Simulation summary

Calculations on trigonal TiP<sub>2</sub>O<sub>6</sub>F<sub>2</sub> in #164 with LDA (remark: doubtful: it relaxed to a cell whose proportions differ from the given one's by over 8%) yield a formation energy from the elements of -2.85 eV/atom.

With LDA, we obtain for tetragonal TaNb<sub>2</sub>W<sub>3</sub> in #123 a V/N of 16.2 A^3/atom.

With rSCAN, we obtain for Mg3CdTe3S in R3m a formation energy from the elements of -1.03 eV/atom.

Calculations on orthorhombic Ba<sub>4</sub>SbCl<sub>5</sub> in #71 with r2SCAN yield a lowest Γ-point phonon frequency excluding acoustic modes (imaginary reported as negative) of 40.31 cm^-1, a direction-averaged optical dielectric constant of 3.690 and a static refractive index n(0) averaged over directions of 1.921.

With HISS, we obtain for orthorhombic SnCGeSi<sub>5</sub> in #25 an empirical Vickers hardness estimate of 10.93 GPa, a polycrystalline longitudinal sound velocity of 7.228 km s⁻¹, a transverse wave speed c<sub>T</sub> in a polycrystalline solid of 4.365 km s⁻¹ and a Debye temperature (elastic) of 540.5 K.

With rMS-RPBEl, we obtain for trigonal Sr<sub>3</sub>Ag<sub>2</sub>Mg<sub>2</sub>P<sub>4</sub> in #164 a hole conductivity effective mass (directional harmonic mean) of 0.156 m₀.

Calculations on D022 TaAl<sub>3</sub> in #139 (+2% biaxial strain in the (001) plane) with EAM (force field) yield a lowest Γ-point phonon frequency excluding acoustic modes (imaginary reported as negative) of 119.2 cm^-1.

Calculations on alpha-CaF<sub>2</sub> (+2.25% shear strain between [110] and [001]) with PBEsol (remark: without LO-TO splitting) yield a maximum zone-center phonon frequency (no LO-TO splitting) of 321 cm^-1. As measured, unstrained CaF2 (fluorite, Fm-3m) has a highest zone-centre phonon of 323 cm⁻¹ (single crystal, 300 K, Raman spectroscopy).

Calculations on tetragonal ordered PbS<sub>0.4</sub>Se<sub>0.6</sub> in #139 (-1.5% biaxial strain in the (001) plane) with mBEEF yield a computed energy band gap of 0.65 eV.

Calculations on Sc2CrAuC in P4/mmm (at 4 GPa) with SevenNet-0 (machine-learned potential) yield a V/N of 15.8 A^3/atom.

With PBEsol, we obtain for tetragonal BaCuSiGe<sub>2</sub> in #107 (remark: doubtful) a c-axis Drude plasma frequency of 2.345 eV and a (ρλ)_c of 66.43 10⁻¹⁶ Ω m².

With MACE-MPA-0 (machine-learned potential), we obtain for NbIrSn in F-43m (+0.8% biaxial strain in the (001) plane) an E(ε) − E(0) of 1.743 meV/atom and an average of the two in-plane principal stresses (tension taken as positive) of 1.705 GPa.